Computed values

According to DFT-r2SCAN, SrCuBiF [P4/nmm] has an energy of formation of -1.75 eV/atom.
As measured, GeO2 (P42/mnm) has a band gap of 4.6 eV (rutile, single crystal, spectroscopic ellipsometry). At the HSE12 level, rutile GeO$_2$ [P4$_2$/mnm] shows a calculated smallest direct gap of 4.317 eV.
At the DFT-r2SCAN level, monoclinic SrAsH [P2$_1$/m] ((010) biaxial strain, ε = -1.6%) shows a volume of 21.9 Å³/atom.
According to r2SCAN-L, monoclinic ordered Al$_{0.5}$Sc$_{0.5}$N [C2/m] ((100) biaxial strain, ε = -1.5%) has an energy relative to the unstrained cell of 8.598 meV/atom and a mean in-plane stress, positive in tension of -8.831 GPa.